L10 NiFe
functional: CHGNet 0.3.0 (machine-learned potential)
single-crystal elastic constant C44: 54.16 GPa
ν_VRH: 0.376
longitudinal sound velocity vl (polycrystalline): 4.118 km s⁻¹
isotropic aggregate VS: 1.838 km s⁻¹
θD from the mean sound velocity: 276.1 K
observed: NiFe (alloy, Fm-3m): Debye temperature = 419 K (from elastic constants, from low-temperature single-crystal elastic constants)

Ti2Pd2AlP in #160
functional: PET-OMat-S (machine-learned potential)
single-crystal elastic constant C44: 43.11 GPa